DFT results

r²SCAN predicts that the (1 0 0) face of Ti3Ge in I-4 has a γ_surf of 1.9 J/m².
r²SCAN gives the (0 0 1) face of GdPdZn2 in Cmcm an electron work function of 4.1 eV.
the RPA on the spins' coupling (on r2SCAN+U's orbitals) predicts that Cs2KMnF6 in I4/mmm has an E_AFM − E_FM (RPA) of 0.0 meV per magnetic atom.
r²SCAN gives K3AsO4 in I-42m a total magnetic moment per atom of 0.0 μB per atom.
HSE06 predicts that CaP in P-62m has a computed bandgap energy of 1.0 eV.
HSE06, with r2SCAN's spin-orbit correction gives wurtzite CdTe in P63mc a computed band-gap energy (E_g) in the PV cell of 1.29 eV. In the lab, CdTe (P63mc) shows a band gap of 1.47 eV (film, UV-Vis absorption).
HSE06 gives AgMnF6 in P-1 a computed direct band gap of 2.40 eV.
HSE06 gives RbKS in F-43m a computed bandgap energy of 3.1 eV.
r²SCAN gives geikielite (MgTiO3) a crystallographic density D_x of 3.90 g cm⁻³, a decomposition energy (negative if stable) of -20 meV atom⁻¹ and a cohesive energy of the solid of 6.22 eV atom⁻¹. Experimentally, it has a density of 3.85 g/cm³.
r²SCAN gives BeCdSi2P4 in I-42m a modulus of rigidity (G) of 56 GPa and a Young's modulus of elasticity of 140 GPa.
r²SCAN gives Na5AgO4F2 in C2/m (no spin) a volume per atom of 13 Å^3/atom.
r2SCAN+U predicts that LiFeSiO4 in Pc has a crystallographic density D_x of 3.10 g cm⁻³ and a decomposition energy (negative if stable) of 82 meV atom⁻¹.
HSE06 predicts that CaSnF6 in Fm-3m has a computed bandgap energy of 8.1 eV.
HSE06 gives LiBaSb in P63/mmc a computed direct band gap of 1.46 eV.
r²SCAN predicts that the (310) surface of Ti4Co4Ge7 in I4/mmm (no spin) has a γ_surf of 1.7 J/m².
r2SCAN+U predicts that Li4Al3Cr3Sb2O16 in Cm has a volume per atom of 10 Å^3/atom.
r²SCAN gives the (310) surface of ZrSnO4 in Cmmm a γ_surf of 1.5 J/m².
r²SCAN gives Ga4Al2O9 in P-3c1 a formation energy from the elements of -2.5 eV atom⁻¹.
r²SCAN gives ZrFe5Si3 in P21/m a volume per atom of 13 Å^3/atom.
r²SCAN predicts that PaMnSi in Pnma has a modulus of rigidity (G) of 66 GPa and a Young's modulus of elasticity of 163 GPa.
r²SCAN gives Hf3Ga5 in Cmcm a total magnetic moment per atom of 0.0 μB per atom.
r2SCAN+U+rVV10 gives GdCuO2 in R-3m a total magnetic moment per atom of 0.0 μB per atom.
r²SCAN predicts that LiCu2PS4 in I-42m has a bulk modulus B of 67 GPa.
r²SCAN gives Mn3Se2S4 in P3m1 a crystallographic density D_x of 4.07 g cm⁻³, a decomposition energy (negative if stable) of 18 meV atom⁻¹, a cohesive energy of the solid of 3.69 eV atom⁻¹ and a N(E_F) of 0.08 per eV per atom.
HSE06 gives Li5NiO4 in Aea2 a HSE06 bulk modulus of 87 GPa, a shear modulus calculated with the HSE06 hybrid functional of 54 GPa and a HSE06 Young's modulus of 134 GPa.
HSE06 predicts that Mg2Al2Te2S3 in P-3m1 has a computed bandgap energy of 3.0 eV.
AFQMC on cohesion (with the RPA's size correction) predicts that MgAs2O6 in P-31m has a cohesive energy from auxiliary-field quantum Monte Carlo of 4.54 eV atom⁻¹ and a fraction of the cohesive energy due to electron correlation of 51.4 %.
r2SCAN+DMFT at 600 K with a fixed double counting, paramagnetic predicts that Mn3Co3Ga2 in Pmmm has a DMFT-calculated electronic gap of the paramagnet of 0.0 eV, a max. local √⟨m_z²⟩ (DMFT) of 3.40 Bohr magnetons and a largest screened local moment along one axis from paramagnetic DMFT of 3.14 Bohr magnetons.
HSE06 with spin-orbit coupling gives CaPdBi2 in P4/nmm a HSE06 energy gap without minus with spin-orbit interaction of 0.00 eV.
HSE06 predicts that Pb3TiO5 in P21 has a computed direct band gap of 3.79 eV.
r2SCAN+U gives Mg3FeO4 in C2/m a total magnetic moment per atom of 0.0 μB per atom.
r²SCAN predicts that Nb5Sb4 in I4/m has a crystallographic density D_x of 8.18 g cm⁻³, a decomposition energy (negative if stable) of -24 meV atom⁻¹, a cohesive energy of the solid of 5.07 eV atom⁻¹ and a N(E_F) of 0.46 per eV per atom. In the lab, it shows a density of 8.17 g/cm³.